Calculations on Pd$_{16}$SbPI$_{2}$ in I$\bar{4}$ with MACE-MPA-0 (machine-learned potential) yield a volume of 17.2 Å³ per atom.
Calculations on Sn$_{6}$V$_{4}$Nb$_{2}$Y in C222 with GGA-PBEsol yield a volume of 19.2 Å³ per atom.
Calculations on GaAl$_{5}$N$_{4}$AsP in P3 with DFT-LDA yield a volume of 13.5 Å³ per atom.
Calculations on ordered W$_{0.5}$Mo$_{0.5}$Te$_{2}$ in Pm with PBE+D3(BJ) yield a volume of 24.5 Å³ per atom.
With GGA-PBEsol, we obtain for ZrRbCsF$_{6}$ in P$\bar{3}$m1 a volume of 18.3 Å³ per atom.
Calculations on ordered In$_{0.5}$Ga$_{0.5}$Sb in P3m1 with GGA-PBEsol yield a volume of 31.4 Å³ per atom.
With GGA-PBEsol, we obtain for ZnMgSiO$_{4}$ in Imma a volume of 9.5 Å³ per atom.
With GFN1-xTB (tight binding), we obtain for ordered Al$_{0.5}$Ga$_{0.5}$P in P$\bar{4}$m2 a volume of 21.9 Å³ per atom.
In experiments on Si (Fd-3m), the volume is 20.02 Å³/atom (298 K, diffraction). Calculations on hexagonal diamond Si in P63/mmc with PET-OMAD-S (machine-learned potential) yield a volume of 20.0 Å³ per atom.
Calculations on ordered YScAl$_{0.5}$Ga$_{0.5}$N$_{3}$ in C2 with GGA-PBEsol yield a volume of 11.6 Å³ per atom.
Calculations on Cd$_{3}$SeS$_{2}$ in Imm2 with PET-OMat-S (machine-learned potential) yield a volume of 27.3 Å³ per atom.
With DFT-LDA, we obtain for WTiC$_{2}$ in R$\bar{3}$m a volume of 9.8 Å³ per atom.
Calculations on GaLi$_{2}$PTe in P4/mmm with PET-OMAD-S (machine-learned potential) yield a volume of 19.6 Å³ per atom.
Calculations on Cu$_{3}$Pt$_{2}$NiIr$_{3}$ in P31m with PET-OMat-S (machine-learned potential) yield a volume of 13.7 Å³ per atom.
When Ag2GeS3 (Cmc21) is measured, the volume is 22.06 Å³/atom (diffraction). Calculations on Ag$_{2}$GeS$_{3}$ in Cmc2$_{1}$ with GGA-PBE yield a volume of 23.0 Å³ per atom.
With PET-OMAD-S (machine-learned potential), we obtain for wurtzite GaSb in P63mc a volume of 28.5 Å³ per atom.
When RuZr (Pm-3m) is measured, the volume is 17.16 Å³/atom (diffraction). Calculations on CsCl-type RuZr with GGA-PBE yield a volume of 17.5 Å³ per atom.
Measurements on Pt (Fm-3m) find a volume of 15.09 Å³/atom (diffraction). With SCAN, we obtain for platinum (Pt) in Fm$\bar{3}$m a volume of 14.8 Å³ per atom.
With PET-MAD-S 1.6+D3(BJ) (machine-learned potential), we obtain for SnSSe in P6$_{3}$mc a volume of 24.4 Å³ per atom.
As measured, AgLa (Pm-3m) has a volume of 26.58 Å³/atom (diffraction). With PW91, we obtain for AgLa in Pm$\bar{3}$m a volume of 27.3 Å³ per atom.
Experimentally, NiGe (Pnma) has a volume of 13.40 Å³/atom (diffraction). With PET-OMat-S (machine-learned potential), we obtain for orthorhombic nickel germanide in Pnma a volume of 13.6 Å³ per atom.
With r²SCAN, we obtain for SnLi$_{2}$N$_{2}$ in P$\bar{3}$m1 a volume of 10.0 Å³ per atom.
With MACE-MPA-0 (machine-learned potential), we obtain for TiSi$_{3}$O$_{8}$ in P3m1 a volume of 19.0 Å³ per atom.
With MACE-MPA-0+D3(BJ) (machine-learned potential), we obtain for LaY3O4I4 in I4mm a volume of 24.2 Å³ per atom.
Calculations on Al$_{2}$BiScO$_{6}$ in R3 with WC yield a volume of 10.4 Å³ per atom.
When NbGa3 (I4/mmm) is measured, the volume is 15.69 Å³/atom (diffraction). With PET-OMAD-S (machine-learned potential), we obtain for NbGa3 in I4/mmm a volume of 15.5 Å³ per atom.
Calculations on ordered Sn$_{0.5}$Ge$_{0.5}$ in F$\bar{4}$3m with GGA-PBEsol yield a volume of 28.6 Å³ per atom.
With GGA-PBEsol, we obtain for MoVTi$_{2}$N$_{2}$ in Imm2 a volume of 11.7 Å³ per atom.
With GGA-PBE, we obtain for LiGeSiN$_{3}$ in Cm a volume of 10.7 Å³ per atom.
With MACE-MPA-0 (machine-learned potential), we obtain for Zn$_{2}$CdO$_{3}$ in R3 a volume of 13.8 Å³ per atom.
With SevenNet-0 (machine-learned potential), we obtain for CuAu-ordered Ga$_{0.5}$Al$_{0.5}$As a volume of 23.6 Å³ per atom.
Experiment gives NdGaO3 (Pnma) a volume of 11.44 Å³/atom (diffraction). With GGA-PBEsol, we obtain for neodymium gallate (NdGaO$_{3}$) in R$\bar{3}$c a volume of 11.3 Å³ per atom.